Simulation summary

We ran HSE06 on Tm2O2S in P-3m1 (remark: 4f levels left out) and found that its calculated energy gap is 4.2 eV.
When Sr16Sc15InO40 in Cm, #8 is calculated with HSE06, the calculated energy gap is 5.3 eV.
When chalcopyrite ZnGeAs2 in I-42d is calculated with HSE06, the calculated energy gap is 1.1 eV. Experiment gives ZnGeAs2 (I-42d) a band gap of 1.15 eV (chalcopyrite, 300 K).
We ran r²SCAN+rVV10 on Li5Sn2Bi in P-3m1, #164 and found that its calculated energy gap is 0.0 eV.
When orthorhombic KSCN is calculated with DD-r²SCANH, the calculated energy gap is 6.9 eV.
When Zn2Mo3O8 in P63mc, #186 is calculated with QSGW, the calculated energy gap is 3.5 eV. In experiments on it, the band gap is 1.55 eV (single crystal, photoelectrochemical photocurrent spectrum).
When Sc3CrO6 in R-3, #148 is calculated with HSE06, the calculated energy gap is 5.0 eV.
When NdMg5Ni in Cmcm, #63 is calculated with PBEsol (remark: 4f levels left out), the calculated energy gap is 0.0 eV.
We ran HSE06 on AsTeSe2 in P1, #1 and found that its calculated energy gap is 0.8 eV.
When CsB3O5 in P212121, #19 is calculated with HSE06, the calculated energy gap is 7.0 eV. In experiments on it, the optical gap is 7.42 eV (absorption edge).
When MgZn15Ge16P32 in I-4 is calculated with HSE06, the calculated energy gap is 1.9 eV.
When Ba5Si8O21 in C2/c, #15 is calculated with HSE06, the calculated energy gap is 6.3 eV.
We ran HSE06 on Ge2Te3 in P-31m, #162 and found that its calculated energy gap is 0.0 eV.
We ran PBEsol on Sr2NiScPO3 in P4/nmm and found that its calculated energy gap is 0.0 eV. Measurements on Sr2NiScPO3 (P4/nmm) find a band gap of 0 eV (a metal, no gap).
When BaZnSiO4 in P63, #173 is calculated with HSE06, the calculated energy gap is 5.5 eV.
When hibonite (CaAl12O19) is calculated with HSE06, the calculated energy gap is 6.4 eV.
When BiSbS3 in Pnma is calculated with DD-RSH-CAM with spin-orbit coupling, the calculated energy gap is 1.4 eV.
When K4SiSe4 in P42/nmc, #137 is calculated with HSE06, the calculated energy gap is 3.2 eV.
We ran HSE06 on C5H9ON in P21/c, #14 and found that its calculated energy gap is 6.0 eV.
We ran HSE06 on Zr3WN6 in R3, #146 and found that its calculated energy gap is 2.3 eV.
When Ti2Ni3Cu3 in R32 is calculated with revTPSS, the calculated energy gap is 0.0 eV.
When KSn3As3 in Pnma, #62 is calculated with HSE06, the calculated energy gap is 0.8 eV.
We ran HSE06 on ferroelectric LiNbO3 in R3c, #161 and found that its calculated energy gap is 5.0 eV. When it is measured, the band gap is 4.0 eV (approximate).
When K3TcN3 in P21/c, #14 is calculated with an optimally tuned hybrid with spin-orbit coupling, the calculated energy gap is 3.1 eV.